Simulation summary

In6Al (C2/m) by GGA-PBE → shortest distance between two atoms 3.083 Å
Cd3 Mg1 O6 Zn2 (#156), neutral cadmium antisite on the zinc site (site 1 of 2), simulation box of 36 atoms by GGA-PBEsol → computed gap between filled and empty levels 0.000 eV
Li3 Sb1 (#194), (11-20)-oriented surface, film thickness 9.1 Å by PBE+D3 → ionization potential 3.99 eV [experiment: Li3 Sb1 (α, Na3As type, P63/mmc): ionisation energy = 3.9 eV (photoemissive threshold)]
2H-WS2 (P63/mmc), neutral S-on-W antisite, 24-atom cell, W-rich by rev-vdW-DF2 → formation energy 7.15 eV
Ag2 Ni1 Pd1 (#47) by GGA-PBE → lowest optical phonon at the zone centre (negative if imaginary) 82.15 cm⁻¹
Co2 Rh3 Ru7 (#189) by GGA-PBE (remark: doubtful: it includes the strain energy of another functional's geometry) → formation energy 0.08 eV/atom
IrO2 (P42/mnm), (001) surface, 7.9 Å film by DFT-LDA → density of states within about 0.2 eV of the Fermi level 0.861 states/eV per atom
ordered Hf₀.₂₅Zr₀.₂₅Ti₀.₅O₂ (#25), fluorine substituting for oxygen (site 4 of 8), 1 in every 16 substituted by GGA-PBE → computed widest gap near the Fermi level 2.510 eV, computed gap between filled and empty levels 0.000 eV
Cl6 Cs2 Ge1, slab model of the (111) surface, thickness ≈ 11 Å by DFT-LDA → lattice constant a 6.958 Å, mean distance to the nearest neighbour 2.555 Å, height between the outermost atoms 8.446 Å
ferroelectric NaNO₂ by HSE06@PBE → computed band gap 4.42 eV [experiment: optical gap = 3.14 eV (293.15 K, optical absorption edge)]
Al2 Cu1 Mn1 (#123), (110)-oriented surface, film thickness 5.9 Å by GGA-PBEsol → density of states within about 0.2 eV of the Fermi level 0.570 states/eV per atom, spin polarisation near the Fermi level -35.76 %, largest spin moment on one atom 2.895 μB
C1 Ge3 (#186) by GFN1-xTB (tight binding) → density of states within about 0.4 eV of the Fermi level 0.132 states/eV per atom
In1 N3 Sc1 Y1 (#8) by r²SCAN → lattice constant a 17.19 Å, lattice constant b 3.328 Å, lattice constant c 5.770 Å
Au1 Bi1 Co1 In1 (#31) by PET-OMat-S (machine-learned potential) (remark: doubtful: it relaxed to a cell whose proportions differ from the given one's by over 8%; without LO-TO splitting) → highest zone-center phonon 189 cm-1
B3 AlAs, (110)-oriented surface, film thickness 10.1 Å by HSE06@PBE → electron affinity 4.30 eV [experiment: AlAs (zincblende, F-43m): electron affinity = 3.5 eV (298 K)]
Au1 Bi1 Cu1 Sn1 (#156) by GGA-PBEsol (remark: doubtful: it includes the strain energy of another functional's geometry) → formation energy -0.05 eV/atom
Ga2AlAs3, (11-20) film, about 8 Å thick ({110} on the underlying cubic axes) by DFT-LDA → electron affinity 4.33 eV
tetragonal zircon BiVO₄ (#141), (110)-oriented surface, film thickness 10.3 Å by HSE → computed band gap 3.74 eV
Cu2GaBSe4 (I-4) by GGA-PBEsol → lowest optical phonon at the zone centre (negative if imaginary) 65.17 cm⁻¹
wurtzite AlN (#186), oxygen substituting for nitrogen, 1 in every 18 substituted by GGA-PBEsol → computed widest gap near the Fermi level 3.611 eV, computed gap between filled and empty levels 0.000 eV [experiment: undoped AlN (adamantine, P63mc): band gap = 6.2 eV (300 K)]
Al10 Mo1 Nb1 (#148), zinc substituting for aluminum (next to 9 Al and 3 Nb), x_Zn = 10% by DFT-LDA → density of states within about 0.4 eV of the Fermi level 0.398 states/eV per atom
ordered NbMo₀.₅W₀.₅Se₄, nanosheet by DFT-LDA (remark: doubtful: it includes the strain energy of another functional's geometry) → energy of mixing from NbWSe4 and NbMoSe4 as such sheets -1.683 meV/atom
GaAlSbBi (R3m), Si substituting for Sb, 1 in 7 by MACE-MPA-0+D3(BJ) (machine-learned potential) → substitution energy 0.70 eV
AlGa3Sb4 (P-43m) by GGA-PBE → lattice constant a 6.220 Å
ε-InSe, nanosheet, 1-layer by PET-OMat-S+D3(BJ) (machine-learned potential) → formation energy -0.42 eV/atom
In2Ga3AlAs6 (Cm) by r²SCAN+D4 (remark: doubtful: it includes the strain energy of another functional's geometry) → formation energy -0.42 eV/atom
ordered Ge₀.₅Si₂.₅N₄ (#82), carbon substituting for nitrogen (next to 1 Ge and 2 Si), 1 in every 16 substituted by MACE-MPA-0 (machine-learned potential) → substitution energy 2.34 eV
MgSnN2 (R3m), (11-20) surface, 8.4 Å film by GGA-PBE → ionization potential 4.69 eV
cubic perovskite CsCdBr₃ (#221) by PBE+D3(BJ) → volume 34.1 Å³/atom [experiment: volume = 30.28 Å³/atom (diffraction)]
Mo1 P1 (#156), neutral phosphorus antisite on the molybdenum site, simulation box of 36 atoms by GGA-PBE → density of states within about 0.4 eV of the Fermi level 0.425 states/eV per atom
Br2 Ga1 Ni1 S2 (#25), neutral sulfur self-interstitial, 24-atom host supercell, chemical potentials taken from the elemental phases by rVV10 → formation energy 0.73 eV
Ge2 N2 O1, slab model of the (110) surface, thickness ~9 Å, Sb replacing the outermost N atoms by HSEsol → computed band gap 0.88 eV